PBEsol gives NiCo2S4 (Fd-3m) (+1.6% uniaxial strain along [110]) a V/N of 13.9 Å^3/atom.
PBE0 predicts that AlBNAs (P-6m2) has a calculated Eg of 1.65 eV.
optB88-vdW gives GaInO3 (R3c) a hole conductivity effective mass (directional harmonic mean) of 1.585 m0.
LDA predicts that Mg2SnSiN4 (I-4) (under biaxial strain of +3% in the (100) plane) (remark: doubtful) has a hole conductivity effective mass (directional harmonic mean) of 1.124 m0.
HSE06@PBE predicts that Na2Zn3Te4 (P-43m) (under biaxial strain of +0.5% in the (111) plane) has a calculated direct gap Eg,dir of 1.850 eV.
r2SCAN gives 10H-carborundum (P3m1) (+3.6% strain applied along the [1-100] axis) a lattice parameter a of 3.156 Å, a lattice parameter c of 25.11 Å, a crystallographic density Dx of 3.140 g/cm^3, a mean NN distance of 1.892 Å, a shortest Si–neighbor distance in the first coordination shell of 1.889 Å and a largest Si–ligand distance in the first coordination shell of 1.929 Å. Experimentally, unstrained SiC (10H, P3m1) has a = 3.08, c = 25.18 Å. Experimentally, unstrained SiC (phase not stated) has a density of 3200 kg/m³ (filament).
SevenNet-0 (machine-learned potential) predicts that CaTi2SnO6 (Fm-3m) has a V/N of 12.1 Å^3/atom.
r2SCAN+SOC gives zirconium(III) nitride (P63/mmc) a V/N of 12.1 Å^3/atom. In experiments on ZrN (Fm-3m), the volume is 11.99 Å³/atom (diffraction).
PET-OMAD-S (machine-learned potential) gives Hf2Zr2WC5 (R-3m) a V/N of 11.9 Å^3/atom.
PET-OMat-S (machine-learned potential) gives CoNi2Cu (C2/m) a lowest Γ-point phonon frequency excluding acoustic modes (imaginary reported as negative) of 133.1 cm^-1.
PBE+D3(BJ) gives W3MoS8 (P-6m2) (under biaxial strain of +0.75% in the (0001) plane) a lattice parameter a of 3.176 Å, a lattice parameter c of 24.17 Å, a crystallographic density Dx of 7.109 g/cm^3, a mean NN distance of 2.410 Å, a shortest Mo–neighbor distance in the first coordination shell of 2.405 Å and a largest Mo–ligand distance in the first coordination shell of 2.405 Å.
PBE predicts that SrRuNO2 (P4/mmm) has a calculated Eg of 0.00 eV.